First-principles data

LDA run on MnCoNi₆ (P4/mmm) finished: magnetic moment = 1.07 μ_B/atom
LDA run on MgCd₄O₅ (R3m) finished: V/N = 15.0 Å³ per atom
PET-OMat-S (machine-learned potential) run on V₃Fe₃Sn₂ (P6̄m2), +1.5% uniaxial strain along [0001] finished: elastic strain energy = 2.406 meV atom⁻¹, uniaxial stress σ (positive in tension) = 3.413 GPa
PBEsol run on hexagonal cadmium sulfide, -1.6% biaxial strain in the (0001) plane finished: computed lowest direct band-gap energy E_dir = 0.941 eV; vs experiment: unstrained CdS (P63mc): band gap 2.4 eV (bulk)
PBE run on GeSi₂N₄ (Cc) finished: V/N = 10.3 Å³ per atom
PBE run on KWN₂F (P4/mmm) finished: computed Eg = 0.00 eV
r²SCAN run on HfGe₂SiO₈ (P3), +2.4% biaxial strain in the (0001) plane finished: computed lowest direct band-gap energy E_dir = 4.071 eV
SCAN run on TaMo3As4 (Cmc21) finished: computed Eg = 0.00 eV
PBEsol+D3(BJ) run on BiSb3Te6, sheet, +1.5% biaxial strain in its plane finished: computed Eg = 0.56 eV
Stillinger-Weber (force field) run on HgZn₂SeTe₂ (P3m1), +4.5% biaxial strain in the (10-10) plane, other dimensions held finished: lowest zone-center optical phonon frequency (negative if imaginary) = 44.83 cm-1
PBEsol run on Sc3YIn2Ga3N9 (P31m), -1% uniaxial strain along [1-100] finished: V/N = 11.2 Å³ per atom
LDA run on PdCo2Si6 (P-3m1), -1.5% biaxial strain in the (10-10) plane finished: cell parameter along the c axis = 9.612 Å, density = 5.506 g/cc, mean distance to the closest neighbouring atom = 2.270 Å, shortest Pd–neighbor distance in the first coordination shell = 2.413 Å, longest center-to-vertex distance in the Pd coordination polyhedron = 2.562 Å, perpendicular strain ε⊥ along the (101̄0) normal = 1.973 %
rev-vdW-DF2 run on mercurous sulfate (Hg₂SO₄) (P2/c) finished: V/N = 17.0 Å³ per atom; vs experiment: volume 16.61 Å³/atom (diffraction)
LAK run on CoTi (Pm3̄m) (remark: doubtful) finished: magnetic moment = 0.46 μ_B/atom
r²SCAN run on HfNbCr₂Mo₄ (P4/mmm) finished: density = 10.29 g/cc, mean distance to the closest neighbouring atom = 2.702 Å, a = 4.423 Å, cell parameter along the c axis = 6.264 Å, average distance from the Cr site to its 8 nearest neighbors = 2.710 Å
r²SCAN run on GaBO₂S (Ima2), +2.4% shear strain between [010] and [001] (remark: doubtful) finished: hole effective mass (harmonic mean over directions) = 3.066 m₀